Calculated properties

TiHfV₂N₄ in P3m1, no. 156 by BEEF-vdW → volume 12 Å³/atom
Mg₄Te₃S in P4̄3m, no. 215 by AM05 → volume 31 Å³/atom
AgCuZnSiTe₃Se in P1, no. 1 by GGA-PBEsol → volume 26 Å³/atom
Ga3Al2P4N in R3m by GFN1-xTB (tight binding) → volume 20 Å³/atom
Sc4Ir2Au in R-3m by LDA → volume 18 Å³/atom
Nb2Pt3 in Immm by MACE-MPA-0 (machine-learned potential) → volume 16 Å³/atom
PoGa₂S₄ in I4/m, no. 87 by vdW-DF-cx → volume 23 Å³/atom
α-PbO2-type GeO₂ in Pbcn, no. 60 by r2SCAN+D3(BJ)-ATM → volume 9 Å³/atom [experiment: GeO2 (P42/mnm): volume 9.26 Å³/atom (diffraction)]
K₂MgTiTe₄ in I4̄2m, no. 121 by WC → volume 32 Å³/atom
AlBP2 in Pmn21 by LDA → volume 15 Å³/atom
vacancy-ordered double perovskite Rb₂PtBr₆ by SOGGA11 → volume 44 Å³/atom
LiCd₂GaS₄ in I4̄2m, no. 121, +3% biaxial strain in the (001) plane by PET-OMat-S (machine-learned potential) → volume 24 Å³/atom
InHCl in I4/mmm, no. 139 by PET-MAD-S 1.6 (machine-learned potential) → volume 25 Å³/atom
SrCr₂Sb₂ in P3̄m1, no. 164 by r²SCAN → volume 28 Å³/atom
ZnAu2Sn in Fm-3m by mBEEF → volume 18 Å³/atom
RuGe in Pnma, no. 62 by PET-OMAD-S (machine-learned potential) → volume 14 Å³/atom
Al3NAs2 in I-4m2 by GGA-PBEsol → volume 18 Å³/atom
MgCdSeTe in R3m, no. 160 by PET-OMAD-S (machine-learned potential) → volume 30 Å³/atom
Cs₂TeN₂ in R3̄m, no. 166 by SCAN → volume 36 Å³/atom
In₂Ga₂Se₂STe in Cm, no. 8 by SevenNet-0+D3(BJ) (machine-learned potential) → volume 28 Å³/atom
Na₂Ag₃F₄Br in Cm, no. 8 by PET-MAD-S 1.6 (machine-learned potential) → volume 16 Å³/atom
ScZrW₄ in F4̄3m, no. 216 by mBEEF → volume 18 Å³/atom
AgSO₄ in P1̄, no. 2 by GGA-PBEsol → volume 14 Å³/atom
MgZn2S3 in P3m1 by LDA → volume 20 Å³/atom
ZrNiCuAl in F4̄3m, no. 216, -0.75% biaxial strain in the (001) plane by TPSS → volume 14 Å³/atom
Zn₄STe₃ in P3m1, no. 156 by PET-OMat-S (machine-learned potential) → volume 27 Å³/atom
Al₅PSb₄ in I4̄, no. 82, -1.2% biaxial strain in the (001) plane by r²SCAN → volume 27 Å³/atom
alpha-V₂O₅ by rVV10 → volume 13 Å³/atom [experiment: volume 12.91 Å³/atom (diffraction)]
TeCl₃ in Cm, no. 8 by MACE-MPA-0+D3(BJ) (machine-learned potential) → volume 33 Å³/atom
B1 CrC, -0.8% biaxial strain in the (110) plane by PET-OMat-S (machine-learned potential) → volume 8 Å³/atom
AgCuAl2 in P63mc by HSE → volume 16 Å³/atom
Mg2SO in Cmmm by r²SCAN → volume 17 Å³/atom